AM05 predicts that tetragonal ordered GaP0.2As0.8 (I-4m2) (remark: doubtful: it includes the strain energy of another functional's geometry) has a heat of formation of -0.35 eV per atom.

GGA-PBEsol predicts that hexagonal close-packed Ir has a ρ_calc of 22.56 g/cm^3, a mean nearest-neighbor separation of 2.708 angstrom, a cell length a of 2.721 angstrom, a c-axis length of 4.411 angstrom and a smallest separation between any iridium atom and another atom of 2.708 angstrom. In experiments on Ir (cubic, Fm-3m), the density is 22.5 g/cm³.

LDA predicts that orthorhombic SiSe2 (biaxially strained by -0.5% in the (100) plane) has a V/N of 26.1 Å^3/atom. Experiment gives unstrained SiSe2 (Ibam) a volume of 28.28 Å³/atom (diffraction).

GGA-PBE predicts that rhombohedral ordered InP0.25As0.25Sb0.5 (R3m) (remark: doubtful: it includes the strain energy of another functional's geometry) has a heat of formation of -0.12 eV per atom.

WC predicts that monoclinic InSe (C2/m) has an orientationally averaged effective hole mass (harmonic average) of 0.247 m0. Experiment gives InSe (γ, R3m) a hole mass of 0.17 m_e (along c, photoluminescence).

GGA-PBE gives tetragonal ScTaO4 (P-4m2) a calculated energy gap of 2.52 eV.

WC gives SnSiO4 (Cmmm) (-1.5% biaxial strain in the (001) plane) a calculated minimum direct energy gap of 2.365 eV.

LDA predicts that monoclinic RuFeTe4 (P2/m) ([010] axis strained uniaxially by -1%) has a lowest zone-center optical phonon frequency (negative if imaginary) of 108.0 1/cm.